{"compound": "tetragonal AlGaMgSe4", "space_group": "I-4", "method": "DFT (PBEsol)", "V/N [Å³/atom]": 25.0}
{"compound": "1T-platinum ditelluride", "method": "rev-vdW-DF2", "V/N [Å³/atom]": 25.1, "observed": "volume = 24.43 Å³/atom (diffraction)"}
{"compound": "hexagonal MoVLa2N4", "space_group": "P-6m2", "system": "+3% biaxial strain in the (0001) plane", "method": "rSCAN", "V/N [Å³/atom]": 12.8}
{"compound": "bcc tungsten", "method": "DFT (PBE)", "V/N [Å³/atom]": 16.1, "observed": "volume = 15.85 Å³/atom (diffraction)"}
{"compound": "monoclinic PtIrSi2", "space_group": "P2_1/m", "system": "-0.75% biaxial strain in the (001) plane", "method": "PET-OMAD-S (machine-learned potential)", "V/N [Å³/atom]": 14.4}
{"compound": "Co2NiSi6", "space_group": "Cmcm", "method": "PET-OMAD-S (machine-learned potential)", "V/N [Å³/atom]": 12.6}
{"compound": "CsLiTa2O6", "space_group": "Fm-3m", "method": "DFT (PBEsol)", "V/N [Å³/atom]": 13.0}
{"compound": "YLuV2O8", "space_group": "I-4m2", "system": "+3% biaxial strain in the (001) plane", "method": "PET-OMAD-S+D3(BJ) (machine-learned potential)", "V/N [Å³/atom]": 13.4}
{"compound": "rhombohedral Y4LaN5", "space_group": "R-3m", "system": "+2% biaxial strain in the (0001) plane", "method": "r2SCAN meta-GGA", "V/N [Å³/atom]": 15.9}
{"compound": "tetragonal Ti2ZrBa3O9", "space_group": "P4mm", "system": "+2.4% uniaxial strain along [100]", "method": "DFT (PBEsol)", "V/N [Å³/atom]": 13.4}
{"compound": "cubic perovskite barium bismuthate", "method": "SevenNet-l3i5 (machine-learned potential)", "V/N [Å³/atom]": 17.3, "observed": "BaBiO3 (C2/m): volume = 16.35 Å³/atom (diffraction)"}
{"compound": "Sm-type lithium metal", "system": "-1% uniaxial strain along [0001]", "method": "DFT (PBEsol)", "V/N [Å³/atom]": 20.0, "observed": "unstrained Li (R-3m): volume = 21.06 Å³/atom (20 K, diffraction)"}
{"compound": "orthorhombic CrSiO4", "space_group": "Cmmm", "method": "MACE-MPA-0 (machine-learned potential)", "V/N [Å³/atom]": 9.0}
{"compound": "orthorhombic B2NP", "space_group": "Pmm2", "method": "GFN1-xTB (tight binding)", "V/N [Å³/atom]": 12.4}
{"compound": "orthorhombic ordered Ba0.5Ca0.5TiO3", "space_group": "Pmm2", "system": "+3% uniaxial strain along [010]", "method": "r2SCAN meta-GGA", "V/N [Å³/atom]": 12.4}
{"compound": "K3As5O9", "space_group": "P31m", "method": "MACE-MPA-0 (machine-learned potential)", "V/N [Å³/atom]": 21.1}